Calculated properties

Zn2SSe (space group P-4m2), -1.5% [100] uniaxial strain / PBEsol / c-axis length: 5.548 Å / density ρ: 4.863 g cm⁻³ / mean distance to the closest neighbouring atom: 2.353 Å / min. Zn–1NN distance: 2.329 Å / longest Zn bond length in the first coordination shell: 2.423 Å
PbCaRuO4 (space group I4mm) / PBE / mean density of states in a window of roughly ±0.2 eV centred on E_F: 0.463 states/eV per atom
HfGeO4 (space group I4_1/a), +0.75% [110] uniaxial strain / PBE / wavenumber of the lowest-lying optical phonon at the Brillouin zone centre (negative if imaginary): 132.3 cm⁻¹
Ba3GeO4 (space group Pm-3m) / PBE / calculated minimum direct band gap: 1.556 eV
Mg2PtPd (space group Fm-3m), -0.5% [111] uniaxial strain / EAM (force field) / E_strain: 0.290 meV atom⁻¹ / stress along the uniaxial loading direction (positive for tension): -1.081 GPa
MgCd3Se4 (space group Amm2), +3% [100] uniaxial strain / PBE / calculated minimum direct band gap: 0.790 eV
Ti5SnP6 (space group C2/m) / r²SCAN / ΔH_f: -0.94 eV/atom
LaScO3 (space group Pmm2) / PBE / volume per atom: 15.2 A^3/atom; vs measured: LaScO3 (Pnma): volume 13.31 Å³/atom (diffraction)
GaInN2 (space group P3m1) / GW (G0W0 from PBE) / calculated minimum direct band gap: 0.758 eV; vs measured: In0.5Ga0.5N (alloy, wurtzite, P63mc): band gap 1.75 eV (film, 295 K, optical absorption)
SrCaNi5Zn5 (space group Cmm2), +1.5% [100] uniaxial strain / TPSS / volume per atom: 15.3 A^3/atom
GaAl2B3N6 (space group P3m1), strained +1.5% in shear between [11-20] and [1-100] / HSE03 / calculated minimum direct band gap: 4.854 eV
Sc2InAlN4 (space group R3m) / PBEsol / electron effective mass: 0.42 m0